First-principles data

With LDA, we obtain for BaPd4O8 (R-3m) a ΔHf of -1.15 eV per atom.
With PBEsol, we obtain for GaVO4 (P2/c, #13) an electron effective mass of 1.48 m_0.
Calculations on Cd2ZnSe2Te (I-4m2, #119) with HSE06 yield a cell volume per atom of 28.9 Å³/atom.
With r2SCAN, we obtain for GaAlN2 (Pmn21, #31) ((001)-plane biaxial strain: -1.5%) a cell volume per atom of 10.7 Å³/atom.
Calculations on Hf2RuN3 (Immm, #71) with PBEsol yield a ΔHf of -1.14 eV per atom.
Calculations on Ag2CdSiSe2Te2 (C2) with MACE-MPA-0 (machine-learned potential) yield a cell volume per atom of 29.5 Å³/atom.
Calculations on Nb2Ni (P63/mmc, #194) with r2SCAN yield a cell volume per atom of 15.5 Å³/atom.
Calculations on Mg3V2O8 (Cmce, #64) ([001] axis strained uniaxially by +2.4%) with r2SCAN yield a cell parameter a of 5.996 Å, a b lattice parameter of 11.37 Å, a c lattice constant of 8.483 Å, a calculated density of 3.478 g cm⁻³, an average nearest-neighbor distance of 1.793 Å and a smallest first-neighbour distance of magnesium of 2.017 Å. Measurements on Mg3V2O8 (Cmce) find a = 6.062, b = 11.44, c = 8.315 Å (powder, 298 K, X-ray diffraction, on the paper's own axes). Measurements on unstrained Mg3V2O8 (orthorhombic, Cmce) find a density of 3.473 g/cm³ (calculated from X-ray cell).